Calculated properties

evGW0@r2SCAN run on HgMg₄Se₂Te₃ (space group R3m, rhombohedral) finished: computed direct band gap = 1.859 eV
sX-LDA run on zirconium titanium selenide (Zr₃TiSe₈) (space group Cmmm, orthorhombic) finished: computed direct band gap = 0.231 eV
PBEsol+D3 run on Sb₂STe₂ (space group P2/m, monoclinic), ε_[010] = +2%, uniaxial (remark: doubtful: the gap is so narrow that the bands may be crossed or inverted) finished: computed direct band gap = 0.201 eV
r2SCAN+rVV10 run on 4H-SnS2 (space group P63mc), at 6 GPa finished: computed direct band gap = 1.652 eV; vs measured: SnS2 (P-3m1) at ambient pressure: smallest direct gap 2.88 eV (optical measurement)
TPSS run on Na3AlF6 (space group I4/mmm), at 5 GPa finished: computed direct band gap = 6.024 eV
GW (G0W0@HSE06) run on CrAl (space group Fd-3m), -1.5% biaxial strain in the (110) plane finished: computed direct band gap = 1.380 eV
TASK run on YScSe₂O₆F₂ (space group Pm, monoclinic) finished: computed direct band gap = 4.720 eV
B1WC run on Hg₃CdS₂Se₂ (space group Cmm2, orthorhombic) (remark: doubtful: the run may have ended in a false, metastable or unconverged electronic or spin state) finished: computed direct band gap = 0.254 eV
LDA+U run on gold bismuth oxide (AuBiO₂) (space group P6₃/mmc, hexagonal) finished: computed direct band gap = 1.487 eV
r2SCAN+D3(BJ) run on sodium lithium oxide (NaLi₅O₆) (space group R32, rhombohedral) finished: computed direct band gap = 2.808 eV
HSE06 run on aluminium titanate (space group Pnnm, orthorhombic), with the lattice vectors of Al₂SiO₅ finished: computed direct band gap = 5.799 eV
DD-r2SCANH run on C₃BrN (space group P2₁/m, monoclinic), at p = 4 GPa finished: computed direct band gap = 5.172 eV
vdW-DF3-opt1 run on chalcopyrite silver gallium diselenide (space group I4̄2d, tetragonal), +1.12% shear deformation between [001] and [110] finished: computed direct band gap = 0.146 eV; vs measured: unstrained AgGaSe2 (chalcopyrite, I-42d): band gap 1.83 eV (300 K)
r2SCANh run on MoPt₂Se₅Te (space group Cm, monoclinic) finished: computed direct band gap = 0.522 eV
B3PW91 run on Al₃P₂As (space group P3m1, trigonal) finished: computed direct band gap = 3.667 eV
HSE06 run on BaCa₂InO₄F (space group I4/mcm, tetragonal), with the lattice vectors of BaCa₂GaO₄F finished: computed direct band gap = 5.067 eV